- cubic CABB, structure from r2SCAN with the rVV10 vdW correction: HISS calculated minimum direct energy gap 3.57 eV [measured: Cs2AgBiBr6 (Fm-3m): smallest direct gap 2.5 eV (film, optical absorption)]
- KCu3S2 in C2/m, #12: optB86b-vdW calculated minimum direct energy gap 0.57 eV [measured: band gap 1.46 eV (powder, UV-vis absorption)]
- sillenite-type bismuth silicon oxide, using the r²SCAN-relaxed structure: r2SCAN0 calculated minimum direct energy gap 4.92 eV
- monoclinic Berthollet's salt: PBE0 calculated minimum direct energy gap 8.15 eV [measured: band gap 8.0 eV (reflection and photoemission yield spectra)]
- rubidium tetrachloroaurate (RbAuCl4) in C2/c, #15, structure from r2SCAN with the rVV10 vdW correction: G0W0 from r2SCAN calculated minimum direct energy gap 4.38 eV
- crocoite (lead chromate): B3LYP calculated minimum direct energy gap 3.65 eV [measured: band gap 2.3 eV]
- BaSrTi2O6 in Fm-3m: HSEsol calculated minimum direct energy gap 3.31 eV [measured: BaSrTi2O6 (alloy, Pm-3m): smallest direct gap 3.96 eV (film, optical transmittance)]
- Ba2BiInSe5 in Cmc2_1, #36, structure from r2SCAN with the rVV10 vdW correction: G0W0 from r2SCAN, plus r2SCAN's shift by spin-orbit coupling calculated minimum direct energy gap 2.23 eV
- rutile-type ferrous fluoride: PBE0 calculated minimum direct energy gap 4.59 eV
- niobium pentaiodide (NbI5) in P-1, #2: HSE06, corrected for spin-orbit coupling calculated minimum direct energy gap 1.53 eV
- CoP2 in P21/c, on the r2SCAN structure: mTASK calculated minimum direct energy gap 0.65 eV [measured: band gap 0.34 eV (powder, temperature dependence of resistivity)]
- Ba3Ho2P4S16 in Pbcn, on the r2SCAN structure: G0W0 from r2SCAN (remark: 4f levels left out) calculated minimum direct energy gap 4.16 eV
- ZnCr2O4 in Fd-3m: PBE+U calculated minimum direct energy gap 2.80 eV
- CsCeCdSe3 in Cmcm: revPBE+D3 calculated minimum direct energy gap 0.26 eV [measured: band gap 2.4 eV (orthorhombic)]
- zirconium triselenide (ZrSe3) in P2_1/m, #11: r2SCAN0 calculated minimum direct energy gap 2.29 eV
- lanthanum rhodate (LaRhO3) in Pnma, #62, using the r²SCAN-relaxed structure: CAM-B3LYP calculated minimum direct energy gap 5.41 eV [measured: band gap 1.35 eV]
- cesium antimony bromide (Cs3Sb2Br9) in P-3m1, #164, structure from r2SCAN with the rVV10 vdW correction: DD-r2SCANH with spin-orbit coupling calculated minimum direct energy gap 2.96 eV [measured: optical gap 2.3 eV (trigonal)]
- CsCl-type thallous bromide in Pm-3m, #221, structure from r2SCAN with the rVV10 vdW correction: G0W0 from PBE calculated minimum direct energy gap 3.03 eV [measured: smallest direct gap 3.02 eV (CsCl structure, 4.2 K, X6+ to X6-)]
- Nb3Se5Cl7 in P2_1/m, #11: PBEsol calculated minimum direct energy gap 0.88 eV [measured: band gap 1.49 eV (monoclinic, 300 K)]
- NaSmP2S6 in P2_1/c, #14: HSEsol (remark: 4f levels left out) calculated minimum direct energy gap 3.85 eV
- SrBi2O6 in P-31m, on the r2SCAN structure: r2SCANh calculated minimum direct energy gap 2.74 eV
- orthorhombic dysprosium orthoferrite: r2SCAN+D4 (remark: 4f levels left out) calculated minimum direct energy gap 1.63 eV [measured: DyFeO3 (Pnma): band gap 2.1 eV (nanostructure)]
- bixbyite lutetium(III) oxide: SCAN calculated minimum direct energy gap 4.02 eV [measured: band gap 5.5 eV (optical edge)]
- cesium tin triiodide (CsSnI3) in Pnma, #62, structure from r2SCAN with the rVV10 vdW correction: r2SCAN with spin-orbit coupling (remark: it relaxed far from the starting structure) calculated minimum direct energy gap 0.51 eV